Within rev-vdW-DF2, Mg2Pt2Ga (C2/m) is found to have a calculated band gap of 0.00 eV. Be4CdTe5 (I-4m2) was studied in r²SCAN, where its calculated band gap equals 2.17 eV. Within GW (G0W0 from r²SCAN), Ba2SrSeO6 (Fm-3m) is found to have a calculated band gap of 5.12 eV. MgZrTeO6 (P312) was studied in DD-RSH-CAM, where its calculated band gap equals 5.98 eV. LiCu3TiTe4 (P-43m) was studied in HSEsol+SOC, where its calculated band gap equals 1.64 eV. Experiment gives it a band gap of 1.34 eV (powder, diffuse reflectance). Within HSE06, AlIn2Se2O2 (C2/m) is found to have a calculated band gap of 0.00 eV. VAu (P21/m) was studied in HSE06, where its calculated band gap equals 0.00 eV. Within HSE06, hafnium(IV) telluride (P63mc) (-1% equibiaxial strain in (0001)) is found to have a calculated band gap of 0.00 eV. Within HSE06, NaH3N3C3O3Cl (R3m) (-0.75% equibiaxial strain in (0001)) is found to have a calculated band gap of 6.47 eV. Within rVV10, PbGe9 (R3m) is found to have a calculated band gap of 0.00 eV. Within PBEsol, Pt3Pd (I4/mmm) is found to have a calculated band gap of 0.00 eV. Within HSE06, Na3TeO4Cl (P-43m) is found to have a calculated band gap of 4.51 eV. Within HSE06, BaYAuTe3 (P21/m) is found to have a calculated band gap of 0.87 eV. Within HSE06, AlB2N3 (Imm2) (under uniaxial strain of -1.5% in the [010] direction) is found to have a calculated band gap of 4.50 eV. BAl3P2As2 (Pmm2) was studied in evGW@r²SCAN, where its calculated band gap equals 1.68 eV. Within DD-PBE0, InAl2PSb2 (Imm2) is found to have a calculated band gap of 1.39 eV. Within HSE06, Ba2AuP (Fm-3m) (+0.75% equibiaxial strain in (111)) is found to have a calculated band gap of 1.01 eV. Within BLYP, CdPdNiIn (F-43m) (lattice parameters set to MgPdNiIn values) is found to have a calculated band gap of 0.00 eV. Within TASK, InGeS3 (C2/m) (-3% biaxial strain in the (001) plane) is found to have a calculated band gap of 2.01 eV. Within GW (G0W0 from r²SCAN), Na2TlPSe4 (I-42m) is found to have a calculated band gap of 3.31 eV. Within HSE06+D3(BJ), carbon ditelluride (Ibam) (remark: doubtful: the gap is so narrow that the bands may be crossed or inverted) is found to have a calculated band gap of 0.02 eV. indium(II) sulfide (C2/m) was studied in DD-r²SCANH+SOC, where its calculated band gap equals 1.95 eV. Experimentally, InS (Pnnm) has a band gap of 1.9 eV (single crystal, 300 K, optical measurements). YRhF6 (R-3) was studied in DSH, where its calculated band gap equals 8.58 eV. LiHfPdIn (F-43m) was studied in HSE06, where its calculated band gap equals 0.81 eV. Ca2SiGeO6 (Fm-3m) was studied in DD-RSH-CAM, where its calculated band gap equals 5.88 eV. L10 CoPt was studied in OFR2, where its calculated band gap equals 0.00 eV. In experiments on CoPt (phase not stated), the band gap is 0 eV (metallic, no gap). Within HSE06, NaYAs2O7 (C2) (under uniaxial strain of +2% in the [100] direction) is found to have a calculated band gap of 5.70 eV. Within vdW-DF2, Nb8Ag (I4/mmm) is found to have a calculated band gap of 0.00 eV. ordered InTe0.5S0.5 (Pmn21) (under uniaxial strain of +2% in the [001] direction, other dimensions fixed) was studied in B3LYP, where its calculated band gap equals 2.04 eV. Ba3Ga2O6 (I4/mmm) was studied in mBJ, where its calculated band gap equals 2.94 eV. Within PBEsol, ordered Ba0.5Sr0.5Te (P4/mmm) (under uniaxial strain of +2% in the [001] direction) is found to have a calculated band gap of 1.47 eV. Within DD-r²SCANH, Cs3RbLi2P2 (Pm) is found to have a calculated band gap of 2.19 eV.